Computed values

When chalcopyrite InLiTe$_{2}$ (I$\bar{4}$2d) (on the r2SCAN+rVV10 structure) is calculated with PBEsol-1/2, the calculated minimum vertical gap between the valence and conduction bands is 2.35 eV. Measurements on it find a band gap of 1.46 eV (chalcopyrite). When rock-salt AgBr is calculated with r²SCAN, the formation energy from the elements is -0.5 eV per atom. As measured, it has a formation enthalpy of -100.37 kJ/mol (298 K). We ran SCAN on In$_{2}$SrO$_{4}$ (Pnma) and found that its formation energy from the elements is -2.2 eV per atom. When trigonal SbI$_{3}$ is calculated with HSE06, the formation energy from the elements is -0.4 eV per atom. As measured, SbI3 (R-3) has a formation enthalpy of -23 kcal/mol (BiI3 type, 298 K). We ran BLYP on A15 SnV$_{3}$ (Pm$\bar{3}$n) and found that its mean atomic volume is 16 Å³ per atom. Experiment gives it a volume of 15.35 Å³/atom (diffraction). When Cs3Bi2Br9 (P-3m1) is calculated with BEEF-vdW, the mean atomic volume is 43 Å³ per atom. Measurements on it find a volume of 38.79 Å³/atom (diffraction). When ZnGdCsTe$_{3}$ (Cmcm) is calculated with r2SCAN0, the formation energy from the elements is -1.4 eV per atom. When NbI$_{5}$ (P$\bar{1}$) is calculated with r2SCAN+D3, the calculated E$_{g}$ is 0.9 eV. When NbI5 (phase not stated) is measured, the band gap is 1.0 eV. We ran HSE06 on AgZr$_{2}$ (I4/mmm) and found that its a-axis length is 3.256 angstrom and its lattice parameter c is 12.140 angstrom. Measurements on it find a = 3.253 Å (C11b). When tiemannite (HgSe) is calculated with vdW-DF3-opt2, the formation energy from the elements is -0.1 eV per atom. In the lab, it shows a formation enthalpy of -58 kJ/mol (α, 298 K, average of high-temperature measurements, third law vapour pressure). When CePt2 (Fd-3m) is calculated with HSEsol, the mean atomic volume is 19 Å³ per atom. We ran PBE on 2H-ZnS and found that its formation energy from the elements is -0.8 eV per atom. Measurements on ZnS (sphalerite, F-43m) find a formation enthalpy of -206 kJ/mol (298 K).